Simulation summary

When CrSiTe3 (R-3) (+0.8% [1-100] uniaxial strain) is calculated with MS1, the maximum atom-resolved spin moment is 3.135 μB. As measured, unstrained CrSiTe3 (layered rhombohedral, R-3) has an ordered moment of 2.86 μB (single crystal, for Cr, 2 K, dc magnetization).
We ran DFT-r2SCAN on HfMnAu4 intermetallic (P4/mmm) (external pressure of 8 GPa) and found that its magnetization M is 0.69 μB/atom.
When Y2Co2Te (yttrium cobalt telluride) (P-6m2) is calculated with DFT-r2SCAN (remark: doubtful), the G_VRH is 39.91 GPa, the VRH Young's modulus is 103.1 GPa, the C11 is 131.6 GPa, the C12 is 59.33 GPa, the C13 is 54.21 GPa and the C33 is 145.7 GPa.
We ran MS-B86bl on Mg2ScPd2 intermetallic (C2/m) (+1.6% [001] uniaxial strain) and found that its DOS near EF (about ±0.2 eV) is 0.485 states/eV per atom, its E_strain is 0.254 meV atom⁻¹ and its uniaxial stress (+ tensile, − compressive) is 0.009 GPa.